Task: estimate the PBE result for NiAl2B6 [R-3m, No. 166].
Answer: density of states within about 0.2 eV of the Fermi level 0.301 states/eV per atom

Task: estimate the HSE06 result for HfPtSi [F-43m, No. 216].
Answer: calculated smallest direct gap 2.997 eV

Q: What does PBEsol give for Pt2Pd2GeSi [Cm, No. 8]?
A: The formation energy is -0.58 eV/atom.

Task: estimate the PBE result for Ni3Sn4 [C2/m] (-1% uniaxial strain along [010]).
Answer: lattice constant a 12.35 Å, lattice constant b 4.058 Å, lattice constant c 5.290 Å, density 8.440 g/cm³, mean distance to the nearest neighbour 2.606 Å and shortest distance from Ni to its first shell of neighbours 2.556 Å
Experiment gives Ni3Sn4 (C2/m) a = 12.214, b = 4.06, c = 5.219 Å (diffraction, on the paper's own axes). Experiment gives unstrained Ni3Sn4 (C2/m) a density of 8.65 g/cm³ (298 K).

Task: estimate the r2SCAN result for VNbC2 [Fd-3m, No. 227].
Answer: density 6.886 g/cm³, mean distance to the nearest neighbour 2.142 Å and lattice constant a 8.652 Å

Q: What does PBE give for V2Fe21P6 [Fm-3m, No. 225]?
A: The magnetic moment is 1.16 μB/atom.

Q: What does RPBE give for NiFe2 [P-3m1, No. 164]?
A: The density of states within about 0.2 eV of the Fermi level is 0.888 states/eV per atom, the mean Fermi velocity is 3.209 10⁵ m/s, the spin polarisation near the Fermi level is -61.14 % and the largest spin moment on one atom is 2.514 μB.

Task: estimate the GFN1-xTB (tight binding) result for a free-standing 2D crystal of PtSSe.
Answer: calculated smallest direct gap 1.381 eV

Task: estimate the PBEsol result for Li2Sr6SbAsO12 [R-3, No. 148] (ε_biax = +0.8% in the (11-20) plane) (remark: doubtful).
Answer: hole mass (harmonic mean over directions) 2.138 m_e

Task: estimate the LDA result for rock-salt germanium carbide (ε_biax = +3% in the (001) plane).
Answer: lowest optical phonon at the zone centre (negative if imaginary) -200.2 cm⁻¹

Task: estimate the PBEsol result for InAl2As2P [P3m1, No. 156].
Answer: bulk modulus 70 GPa

Task: estimate the LDA result for TaMoS4 [P-6m2, No. 187].
Answer: density of states within about 0.2 eV of the Fermi level 0.395 states/eV per atom

Task: estimate the PBEsol result for RuCo5 [Amm2, No. 38] (ε_biax = +1.5% in the (100) plane).
Answer: lattice constant a 3.957 Å, lattice constant b 2.546 Å, lattice constant c 13.15 Å, density 9.916 g/cm³, mean distance to the nearest neighbour 2.455 Å and shortest distance from Co to its first shell of neighbours 2.441 Å

Q: What does PBE give for Ge2Bi2Te5 [Cm, No. 8] (ε_biax = +1% in the (010) plane)?
A: The volume is 34.2 Å³/atom.

Task: estimate the r2SCAN result for a free-standing 2D crystal of Bi3SbTe6 (uniaxially strained by +2% along a shortest lattice vector, transverse dimensions unchanged) (remark: doubtful).
Answer: ionization potential 5.55 eV

Q: What does PBEsol+D3(BJ) give for Ge2SiC [P-4m2] (+2% biaxial strain in the (100) plane, other dimensions held)?
A: The calculated band gap is 0.00 eV.